{"compound": "Fe2GeLa", "space_group": "No. 194", "method": "PBEsol", "bulk modulus K [GPa]": 104}
{"compound": "FeO2Pd", "space_group": "No. 166", "system": "on the lattice of PdCoO2", "method": "AM05", "magnetization M [μ_B/atom]": 0.3}
{"compound": "AgTi", "space_group": "No. 74", "method": "HSE12s", "magnetization M [μ_B/atom]": 1.0}
{"compound": "B3C2Gd2", "space_group": "No. 65", "system": "+1.5% uniaxial strain along [001], other dimensions held", "method": "r2SCAN+SOC", "magnetization M [μ_B/atom]": 2.0}
{"compound": "C3Ge2Sn3", "space_group": "No. 6", "system": "+0.75% uniaxial strain along [100]", "method": "r2SCAN", "unit-cell parameter a [Å]": 5.369, "lattice constant b [Å]": 3.665, "cell length c [Å]": 7.299, "density ρ [g cm⁻³]": 6.214, "average nearest-neighbor distance [Å]": 1.973, "distance from carbon to the closest atom in its first coordination shell [Å]": 1.539}
{"compound": "RbS4Sc2Tl", "space_group": "No. 187", "method": "GAM", "G_H [GPa]": 26.10, "E_VRH [GPa]": 66.06, "elastic tensor component C11 [GPa]": 86.65, "elastic tensor component C12 [GPa]": 29.20, "elastic tensor component C13 [GPa]": 24.63}
{"compound": "ReMo3O12", "space_group": "Im-3m", "method": "PBEsol", "min. optical phonon freq. at Γ (imag. as negative) [1/cm]": -143.3}
{"compound": "fluorite-type PtSn2", "system": "-0.75% biaxial strain in the (111) plane", "method": "LDA+SOC", "near-Fermi-level density of states (DOS, window half-width ≈ 0.2 eV) [states/eV per atom]": 0.373, "avg. Fermi velocity v_F [10⁵ m/s]": 8.085}
{"compound": "Mn3Pt", "space_group": "No. 221", "system": "spins 120° order", "method": "PBEsol", "unit-cell parameter a [Å]": 3.671, "density ρ [g cm⁻³]": 12.08, "average nearest-neighbor distance [Å]": 2.596}
{"compound": "Fe5Ge", "space_group": "No. 164", "system": "+1% biaxial strain in the (11-20) plane", "method": "PBEsol", "remark": "doubtful", "E(ε) − E(0) [meV atom⁻¹]": 2.617}
{"compound": "cubic Cl6K2Sn", "space_group": "No. 225", "experiment": "volume = 27.64 Å³/atom (diffraction)", "method": "r2SCAN", "average volume per atom [A^3/atom]": 28}
{"compound": "C8H6Se2", "space_group": "P21/c", "system": "at 3 GPa", "method": "LDA", "directional harmonic mean hole mass ⟨1/m_h*⟩⁻¹ [m0]": 1.429}
{"compound": "CoGa5Lu", "space_group": "No. 123", "system": "-0.8% uniaxial strain along [110]", "method": "MACE-MPA-0 (machine-learned potential)", "E(ε) − E(0) [meV atom⁻¹]": 0.401, "uniaxial stress (tension positive) [GPa]": -0.956}
{"compound": "Cl5CuLi4", "space_group": "No. 160", "method": "AM05", "directional harmonic mean hole mass ⟨1/m_h*⟩⁻¹ [m0]": 1.802}
{"compound": "anatase O2Ti", "system": "-1.5% uniaxial strain along [100]", "method": "MACE-MPA-0 (machine-learned potential)", "E(ε) − E(0) [meV atom⁻¹]": 1.373, "uniaxial stress (tension positive) [GPa]": -2.438}
{"compound": "AgIn2LiSe4", "space_group": "No. 82", "system": "-1% biaxial strain in the (100) plane", "method": "PBEsol", "calculated E_g^dir [eV]": 0.766}
{"compound": "Gd3O", "space_group": "No. 182", "method": "PBEsol", "near-Fermi-level density of states (DOS, window half-width ≈ 0.2 eV) [states/eV per atom]": 1.229, "spin polarization P close to the Fermi level [%]": -47.42, "G_H [GPa]": 33.65, "E_VRH [GPa]": 85.41, "elastic tensor component C11 [GPa]": 109.2, "elastic tensor component C12 [GPa]": 42.97}
{"compound": "H5InNa2", "space_group": "No. 123", "method": "HSE06", "calculated band gap E_g [eV]": 1.5}
{"compound": "AsBiS", "space_group": "No. 62", "method": "r2SCAN", "average volume per atom [A^3/atom]": 26}
{"compound": "BiCu2F8Sr", "space_group": "No. 2", "method": "r2SCAN", "largest single-site spin moment (m_max) [μB]": 0.432}
{"compound": "Cl4I2K2Se", "space_group": "No. 139", "method": "r2SCAN", "directional harmonic mean hole mass ⟨1/m_h*⟩⁻¹ [m0]": 1.078}
{"compound": "CS2", "space_group": "No. 64", "system": "at 2 GPa", "method": "HSE06+D3", "calculated E_g^dir [eV]": 3.595, "median optical excitation energy [eV]": 5.185}
{"compound": "NbMoCu3Al3", "space_group": "Pmm2", "system": "-1.2% uniaxial strain along [001]", "method": "OFR2", "calculated band gap E_g [eV]": 0.0}
{"compound": "wurtzite ZnTe", "space_group": "P63mc", "experiment": "ZnTe (P63mc): band gap = 2.3 eV (nanostructure, micro-photoluminescence of single nanowires at room temperature)", "method": "AM05", "calculated band gap E_g [eV]": 1.2}